Calculated properties

Crystal & Symmetry & Case & Functional & Volume [Å^3/atom] & measured \\
\hline
silicon(IV) oxide & Cc & - & WC & 14.1 & volume = 14.74 Å³/atom (diffraction) \\
HgCd2S2Se & R3m & - & GGA-PBEsol & 26.2 & - \\
SrAg$_4$ & I4/mmm & -1.6% isotropic strain within the (100) plane & GGA-PBEsol & 22.2 & - \\
C8H9NOS & P-1 & at 3 GPa & rVV10 & 8.4 & C8H9NOS (P-1) at ambient pressure: volume = 10.35 Å³/atom (223 K, diffraction) \\
Rb$_2$AgLaCl$_6$ & Fm$\bar{3}$m & - & DFT-LDA & 30.0 & - \\
NbAgGe$_2$ & P4/nmm & - & DFT-LDA & 16.0 & - \\
C$_9$H$_5$F$_3$MoO$_3$ & P1 & external pressure of 8 GPa & rVV10 & 9.2 & C9H5F3MoO3 (P1) at ambient pressure: volume = 12.06 Å³/atom (123 K, diffraction) \\
WCo$_2$ & Fd$\bar{3}$m & - & GGA-PBEsol & 11.6 & - \\
diboron trioxide-I & - & - & DFT-LDA & 8.6 & volume = 9.05 Å³/atom (diffraction) \\
Sr$_2$AuAsO$_6$ & C2/m & -0.75% isotropic strain within the (010) plane & GGA-PBEsol & 13.0 & - \\
Hf$_3$Zr$_2$VN$_6$ & P3m1 & - & MACE-MPA-0 (machine-learned potential) & 11.4 & - \\
CrNi6Sn & P4/mmm & - & r²SCAN & 11.8 & - \\
LaAlO & P4/nmm & - & OFR2 & 22.0 & - \\
Ti6O & P-31c & - & GGA-PBEsol & 14.8 & volume = 15.49 Å³/atom (diffraction) \\
Pt5Zn3 & Pbam & - & PET-OMAD-S (machine-learned potential) & 14.2 & - \\
Pt$_6$HfGe$_4$ & P$\bar{6}$m2 & - & PET-OMat-S (machine-learned potential) & 16.8 & - \\